First-principles data

Within r²SCAN+rVV10, Bi2CrS4Cl (#12) is found to have an average volume per atom of 21.9 Å3/atom. Within r²SCAN+rVV10, IrSi3P3 (#1) is found to have an enthalpy of formation of -0.42 eV atom⁻¹. Within r²SCAN, Lu4Se5 (I4/m) is found to have an enthalpy of formation of -1.98 eV atom⁻¹. strontium orthoborate (#167) was studied in r²SCAN+rVV10, where its maximum eigenvalue of the hole effective-mass tensor equals 12.01 mₑ, its vertical energy spacing from the valence band edge to the next band below equals 0.13 eV, its smallest splitting between the lowest and next conduction bands near the conduction band minimum equals 1.00 eV, its minimum energy spacing between the highest and second-highest valence bands near the band edge equals 0.00 eV, its energy separation between the CBM and the opposite-spin conduction band edge equals 0.00 eV and its splitting between the spin-up and spin-down valence band maxima equals 0.00 eV. alpha-lithium nitride was studied in r²SCAN, where its enthalpy of formation equals -0.45 eV atom⁻¹. In experiments on it, the formation enthalpy is -165 kJ/mol (298 K, Kubaschewski thermochemical tables). Within r²SCAN+rVV10, NaLi2InP2 (I-42d) is found to have a dn_avg/dP of -11.51 10⁻³ per GPa, a maximum stress-optic coefficient of 39.96 per TPa, a maximum acousto-optical figure of merit n⁶p²/(ρv³) for longitudinal sound waves of 25.78 10⁻¹⁵ s³/kg and a max. Brillouin FOM (n⁷p²/ρv) of 141.7 10⁻⁹ m² s/kg. Within HSE06, CuAuH2Se2 (#13) is found to have a calculated smallest direct gap of 2.52 eV. SnICl (#14) was studied in r²SCAN+rVV10, where its lowest optical phonon frequency at Γ equals 27 cm⁻¹, its wavenumber of the highest vibrational mode at the Brillouin zone center with TO–LO splitting equals 264 cm⁻¹ and its minimum eigenvalue of the static dielectric tensor equals 17.67.